First-principles data

Formula	Space group	Case	Functional	Remark	Result	expt.
Mg2Ga2S3Te2	P-3m1, No. 164	-	r2SCAN+D3(BJ)	-	formation energy per atom -1.07 eV per atom	-
rutile-type SiO2	-	-	PET-OMAD-S (machine-learned potential)	-	cell volume per atom 7.9 A^3/atom	volume 7.76 Å³/atom (diffraction)
GePb2Si2C4Sn	P1	-	PET-OMAD-S (machine-learned potential)	-	arithmetic mean of the Voigt and Reuss shear moduli 71.11 GPa; Hill-averaged Young's modulus 177.6 GPa; highest zone-center phonon frequency of the computed cell 726.1 cm⁻¹; ΔH_mix relative to GeSi4C4Sn (I-4) and GePb4C4Sn (I-4) 31.54 meV/atom; Poisson's ratio νH in the Hill approximation 0.248; isotropic aggregate VP 5.380 km s⁻¹	-
TiRh4Pt	F-43m, No. 216	-	PBEsol	-	Poisson's ratio νH in the Hill approximation 0.328; isotropic aggregate VP 5.504 km s⁻¹; polycrystalline shear wave velocity 2.787 km s⁻¹; elastic Debye temperature θD 379.2 K	-
Cu4TiSe4	I-42m, No. 121	-	HSE06	-	theoretical energy gap 2.09 eV	Cu4TiSe4 (cubic, sulvanite-related 2x2x2 superstructure, F-43c): band gap 1.15 eV (film, spectroscopic ellipsometry)
HfAuAgZn	F-43m	-	WC	-	cell volume per atom 16.9 A^3/atom	-
W2RhAg	I4/mmm	-	SOGGA	-	formation energy per atom 0.36 eV per atom	-
LiSc2TaO6	R3, No. 146	ε_biax = +2.25% in the (0001) plane, all other strains zero	PBEsol	without LO-TO splitting	highest-frequency Γ mode without LO–TO splitting 713 cm⁻¹	-
Ni3In2Sn	P6/mmm	-	r2SCAN	-	N(E) within ~0.2 eV of EF 0.538 states/eV per atom; isotropically averaged Drude plasma energy 5.084 eV; basal-plane Drude plasma energy ħω_p 3.689 eV; ωp ∥ c 7.093 eV; directionally averaged resistivity–mean free path product 11.88 10⁻¹⁶ Ω m²; (ρλ)_ab 17.37 10⁻¹⁶ Ω m²	-
Na3MnH6	R-3, No. 148	-1.2% (11-20) biaxial strain	r2SCAN	without LO-TO splitting	highest-frequency Γ mode without LO–TO splitting 1800 cm⁻¹	-
Mg2SrO3	P-3m1, No. 164	-	PBEsol	-	formation energy per atom -2.65 eV per atom	-
MgCd2HgSe4	Amm2	-	PBEsol	-	polycrystalline shear wave velocity 1.611 km s⁻¹; elastic Debye temperature θD 178.4 K	-
BaCaAs2	P-6m2	+2% uniaxial strain along [1-100]	LDA	-	cell volume per atom 29.6 A^3/atom	-
ordered Ge0.625Si0.375	Pm, No. 6	+1.2% (001) biaxial strain	GFN1-xTB (tight binding)	-	energy relative to the unstrained structure 2.990 meV/atom; average of the two in-plane principal stresses (tension taken as positive) 1.677 GPa	-
NiAu2In4	R-3m, No. 166	-	AM05	doubtful: it includes the strain energy of another functional's geometry	formation energy per atom -0.16 eV per atom	-
CaTi2Ir2	I4/mmm, No. 139	-	PBEsol	-	lowest zone-centre optic mode frequency (negative when imaginary) 109.5 cm⁻¹; phonon-limited basal-plane resistivity at 300 K 37.60 uOhm cm; phonon-induced electrical resistivity in the c direction at 300 K 30.71 uOhm cm; electron-phonon coupling constant λ 0.320; electron MFP at 300 K 5.213 nm	-
ordered Y3Al0.5Ga0.5N	Fm-3m, No. 225	-	HSE06	-	cell volume per atom 21.4 A^3/atom	-
NbSi2C3	P63mc	-	PBEsol	-	formation energy per atom 0.02 eV per atom	-
W3NbSi8	P4/mmm, No. 123	-	PET-OMAD-S (machine-learned potential)	without LO-TO splitting	highest-frequency Γ mode without LO–TO splitting 423 cm⁻¹	-
CF5NS2	P-1, No. 2	P = 1 GPa	r2SCAN+D3(BJ)	without LO-TO splitting	highest-frequency Γ mode without LO–TO splitting 1977 cm⁻¹	-
Sr3STe2	P-3m1, No. 164	-	PET-OMat-S (machine-learned potential)	-	compression modulus 36 GPa	-
SbSeBr	P6_3mc, No. 186	-	r2SCAN+D3(BJ)	without LO-TO splitting	highest-frequency Γ mode without LO–TO splitting 222 cm⁻¹	-
BiTaO4	Cm, No. 8	-	PBEsol	-	theoretical energy gap 2.76 eV	BiTaO4 (phase not stated): band gap 2.7 eV
Ca3Sc2O7	I4/mmm	-	optPBE-vdW	-	cell volume per atom 13.9 A^3/atom	-
WGeSi	Fdd2	-	PET-OMAD-S (machine-learned potential)	-	cell volume per atom 14.1 A^3/atom	-
GaSbSe	Pm, No. 6	-	HSE06+D3(BJ)	-	theoretical energy gap 1.38 eV	-
delta-WC	-	-	rev-vdW-DF2	-	theoretical energy gap 0.00 eV	band gap 0 eV (a metal, no gap)
HfZr2Pt3Ga3	Amm2, No. 38	-	PET-OMAD-S (machine-learned potential)	-	cell volume per atom 17.1 A^3/atom	-
RuTi3CN	Amm2, No. 38	-	r2SCAN	-	density 6.117 g/cm^3; mean NN distance 2.021 Å; lattice constant a 3.056 Å; cell parameter along the b axis 6.996 Å; cell length c 6.875 Å; average nearest-neighbor distance at the 3-coordinate Ru site 2.101 Å	-
In2Te5	I4/m, No. 87	-	PBEsol	doubtful	direction-averaged optical dielectric constant 16.13; polarization-averaged long-wavelength refractive index 4.016	-
NbNi6Ga	P-6m2	-	PBEsol	-	formation energy per atom -0.29 eV per atom	-
Cr2Pt3	I4/mmm	-	r2SCAN	doubtful: it relaxed to a cell whose proportions differ from the given one's by over 8%	c13 166.2 GPa; c33 271.5 GPa; c44 108.8 GPa; highest spin magnetic moment among all atomic sites 3.193 μ_B; Poisson's ratio νH in the Hill approximation 0.320; isotropic aggregate VP 4.482 km s⁻¹	-